BN [P-6m2], +1% biaxial strain in the (0001) plane by rev-vdW-DF2 -> lattice constant a 2.536 Å, lattice constant c 6.480 Å, density 2.284 g/cm³, mean distance to the nearest neighbour 1.464 Å, shortest distance from N to its first shell of neighbours 1.464 Å, longest distance from N to its first shell of neighbours 1.464 Å; vs experiment: unstrained BN (cubic, zincblende, F-43m): density 3.48 g/cm³ (theoretical density); unstrained BN (α-BN, graphite type, P-6m2): a = 2.504, c = 6.674 Å
ordered In0.75Al0.25Sb0.75As0.25 [Pm, #6] by DFT-PBE -> lattice constant a 7.452 Å, lattice constant b 4.508 Å, lattice constant c 7.840 Å, density 5.118 g/cm³, mean distance to the nearest neighbour 2.719 Å, β of the conventional cell 90.28 °
ZrWO5 [I4mm], at 4.5 GPa by DFT-PBEsol -> lattice constant a 5.279 Å, lattice constant c 9.456 Å, density 4.475 g/cm³, mean distance to the nearest neighbour 1.854 Å, shortest distance from Zr to its first shell of neighbours 1.974 Å, longest distance from Zr to its first shell of neighbours 2.001 Å
IrCo2 [P-3m1] by DFT-PBEsol (remark: not the ground state) -> lattice constant a 2.596 Å, lattice constant c 6.134 Å, density 14.39 g/cm³, mean distance to the nearest neighbour 2.474 Å, shortest distance from Ir to its first shell of neighbours 2.596 Å, longest distance from Ir to its first shell of neighbours 2.597 Å
scheelite-type calcium molybdenum oxide [I41/a, #88], -1.5% (001) biaxial strain by DFT-r2SCAN -> lattice constant a 5.148 Å, lattice constant c 11.52 Å, density 4.353 g/cm³, mean distance to the nearest neighbour 1.881 Å, shortest distance from O to its first shell of neighbours 1.774 Å, longest distance from O to its first shell of neighbours 1.774 Å; vs experiment: unstrained CaMoO4 (I41/a): a = 5.23, c = 11.44 Å, density 4.35 g/cm³
SnTiSe4 [P2/m, #10] by rev-vdW-DF2 (remark: doubtful) -> lattice constant a 5.946 Å
WTaSSe3 [P3m1, #156], uniaxial strain ε = -1.5% along [11-20] by PBE+D3(BJ) -> lattice constant a 3.316 Å, lattice constant c 12.56 Å, density 8.882 g/cm³, mean distance to the nearest neighbour 2.516 Å, shortest distance from Ta to its first shell of neighbours 2.566 Å, longest distance from Ta to its first shell of neighbours 2.580 Å
In3Ga2AlN6 [P3m1] by DFT-PBEsol -> lattice constant a 3.340 Å, lattice constant c 16.44 Å, density 6.222 g/cm³, mean distance to the nearest neighbour 2.002 Å
LiVF3 [R-3], -1% biaxial strain in the (0001) plane by DFT-PBEsol -> lattice constant a 4.780 Å, lattice constant c 15.19 Å, density 3.808 g/cm³, mean distance to the nearest neighbour 1.928 Å, shortest distance from Li to its first shell of neighbours 1.897 Å, longest distance from Li to its first shell of neighbours 2.108 Å
ordered KAgSe0.5Te0.5 [P4mm, #99] by DFT-PBEsol -> lattice constant a 4.574 Å, lattice constant c 7.750 Å, density 5.125 g/cm³, mean distance to the nearest neighbour 2.998 Å, shortest distance from Se to its first shell of neighbours 2.799 Å, longest distance from Se to its first shell of neighbours 2.799 Å
Al2NiRh [P4/mmm, #123], at 4.5 GPa by DFT-PBE -> lattice constant a 2.937 Å, lattice constant c 5.817 Å, density 7.132 g/cm³, mean distance to the nearest neighbour 2.518 Å, shortest distance from Ni to its first shell of neighbours 2.499 Å, longest distance from Ni to its first shell of neighbours 2.499 Å
ordered In0.5Al0.5As0.25P0.25Sb0.5 [Pmm2, #25], uniaxial strain ε = -1.5% along [100] by DFT-PBE -> lattice constant a 4.237 Å, lattice constant b 4.366 Å, lattice constant c 12.37 Å, density 4.595 g/cm³, mean distance to the nearest neighbour 2.576 Å, shortest distance from In to its first shell of neighbours 2.624 Å
LuYAl2O6 [P4/mmm], at 8 GPa by DFT-PBEsol -> lattice constant a 3.616 Å, lattice constant c 7.232 Å, density 7.266 g/cm³, mean distance to the nearest neighbour 1.954 Å, shortest distance from O to its first shell of neighbours 1.796 Å, longest distance from O to its first shell of neighbours 1.820 Å
ordered W0.5Mo0.5O3, 2D form by DFT-PBE -> lattice constant a 3.740 Å, lattice constant b 3.776 Å, mean distance to the nearest neighbour 1.803 Å, height between the outermost atoms 6.467 Å, longest distance from W to its first shell of neighbours 1.943 Å
FeGeSi [Fmmm, #69], +3% (001) biaxial strain by DFT-PBEsol -> lattice constant a 4.931 Å, lattice constant b 8.234 Å, lattice constant c 7.945 Å, density 6.448 g/cm³, mean distance to the nearest neighbour 2.476 Å, shortest distance from Ge to its first shell of neighbours 2.466 Å
ordered In0.5Al0.5Sb [P-4m2, #115], -1% (110) biaxial strain by DFT-PBEsol -> lattice constant a 4.488 Å, lattice constant c 6.260 Å, density 5.076 g/cm³, mean distance to the nearest neighbour 2.708 Å, shortest distance from In to its first shell of neighbours 2.796 Å, longest distance from In to its first shell of neighbours 2.796 Å
ordered Hf1.5Zr0.5CN [C2/m, #12], +1.2% (001) biaxial strain by DFT-PBE -> lattice constant a 10.94 Å, lattice constant b 3.300 Å, lattice constant c 5.612 Å, density 11.30 g/cm³, mean distance to the nearest neighbour 2.290 Å, shortest distance from Zr to its first shell of neighbours 2.322 Å
ordered Cd0.5Zn0.5O [R3m, #160] by DFT-PBEsol -> lattice constant a 3.354 Å, lattice constant c 16.96 Å, density 6.322 g/cm³, mean distance to the nearest neighbour 2.013 Å, shortest distance from Cd to its first shell of neighbours 2.154 Å, longest distance from Cd to its first shell of neighbours 2.181 Å
Zr3N2O3 [Cmcm, #63] by DFT-PBE -> lattice constant a 4.063 Å, lattice constant b 10.69 Å, lattice constant c 10.70 Å, density 4.997 g/cm³, mean distance to the nearest neighbour 2.116 Å, shortest distance from O to its first shell of neighbours 2.096 Å
Zn2SrGe2 [I4/mmm, #139] by DFT-r2SCAN -> lattice constant a 4.386 Å, lattice constant c 10.55 Å, density 5.953 g/cm³, mean distance to the nearest neighbour 2.720 Å, shortest distance from Sr to its first shell of neighbours 3.351 Å, longest distance from Sr to its first shell of neighbours 3.429 Å; vs experiment: a = 4.391, c = 10.632 Å (powder XRD)
Ge2Y2Te5 [P-3m1, #164], uniaxial strain ε = -0.5% along [1-100] by rev-vdW-DF2 -> lattice constant a 4.282 Å, lattice constant c 17.42 Å, density 5.753 g/cm³, mean distance to the nearest neighbour 2.986 Å, shortest distance from Y to its first shell of neighbours 2.964 Å, longest distance from Y to its first shell of neighbours 3.209 Å
La3Si2 [P4/mbm, #127], at 4 GPa by DFT (LDA) -> lattice constant a 7.642 Å, lattice constant c 4.241 Å, density 6.342 g/cm³, mean distance to the nearest neighbour 2.806 Å, shortest distance from La to its first shell of neighbours 3.096 Å, longest distance from La to its first shell of neighbours 3.127 Å; vs experiment: La3Si2 (P4/mbm) at ambient pressure: a = 7.87, c = 4.5 Å, density 5.633 g/cm³ (X-ray)
SnSi2C3 [I-4m2, #119], +1.2% (001) biaxial strain by DFT-PBEsol -> lattice constant a 3.269 Å, lattice constant c 13.69 Å, density 4.788 g/cm³, mean distance to the nearest neighbour 1.958 Å, shortest distance from C to its first shell of neighbours 1.917 Å, longest distance from C to its first shell of neighbours 2.140 Å
Ag2AuIrLu4 [R-3m, #166] by DFT-PBEsol -> lattice constant a 4.859 Å, lattice constant c 23.76 Å, density 13.38 g/cm³, mean distance to the nearest neighbour 2.915 Å, shortest distance from Ag to its first shell of neighbours 2.928 Å, longest distance from Ag to its first shell of neighbours 3.460 Å